Computed values

B3CNb2Zr4 (space group No. 5) | r2SCAN+SOC | formation energy per atom -0.50 eV/atom
AgPt7Ge2 (space group Cm) | r2SCAN meta-GGA | D_calc 16.47 g/cm³ | average nearest-neighbor distance 2.507 angstrom | a 7.858 angstrom | unit-cell edge length b 8.012 angstrom | cell parameter along the c axis 5.547 angstrom | β (conventional cell) 110.8 deg
Al3Cu2ScZnZr2 (space group No. 38) | DFT (PBEsol) | density of states N(E) averaged over approximately EF ± 0.2 eV 0.421 states/eV per atom | Hill-averaged shear modulus GH 66.92 GPa | Young's modulus E in the Hill approximation 168.4 GPa | Poisson's ratio (Voigt–Reuss–Hill average) 0.259 | polycrystalline longitudinal sound velocity 6.071 km s⁻¹ | transverse elastic wave velocity in the polycrystal 3.464 km s⁻¹
C38-type AlGeMn, -1% isotropic strain within the (110) plane | DFT (PBEsol) | atomic volume 14.2 Å^3/atom [lab value: unstrained AlGeMn (P4/nmm): volume 15.15 Å³/atom (diffraction)]